Calculated properties

With LAK, we obtain for FePtPdNi (Pmmm) (-1.5% biaxial strain in the (010) plane) a mean density of states in a window of roughly ±0.2 eV centred on EF of 0.543 states/eV per atom, an average electron speed at the Fermi level of 4.201 10⁵ m/s, a spin polarisation of the electronic states near the Fermi level of -63.93 % and a largest atomic spin magnetic moment of 3.467 μ_B.
With PBEsol, we obtain for TaNbC2 (P-6) a cell volume per atom of 11.9 Å³/atom.
With r2SCAN+rVV10, we obtain for Zr2Sn2S7Se (P3m1) a direction-averaged hole mass mh (harmonic mean) of 0.336 m₀.
With HSEsol, we obtain for a sheet of nickel dichloride a largest atomic spin magnetic moment of 1.598 μ_B.
With PBE, we obtain for anti-CdCl2-type Cs2O (R-3m) (at 2 GPa) a calculated min. direct gap of 2.153 eV. Experimentally, Cs2O (R-3m) at ambient pressure has a smallest direct gap of 2.2 eV (powder, 4.2 K, optical absorption).
With PET-OMat-S (machine-learned potential), we obtain for Sn7C (P-43m) (-3% biaxial strain in the (001) plane) (remark: without LO-TO splitting) a highest Γ-point phonon frequency of 416 cm-1.
With PBE+D3(BJ), we obtain for CuP2BiSe6 (P-31c) (-1.5% axial strain in the [11-20] direction) a calculated min. direct gap of 0.575 eV. In experiments on unstrained CuP2BiSe6 (P-31c), the band gap is 1.2 eV (powder, 295 K, diffuse reflectance).
Calculations on W2MoNbS8 (P3m1) (at 4 GPa) with GFN1-xTB (tight binding) yield a cell volume per atom of 16.0 Å³/atom.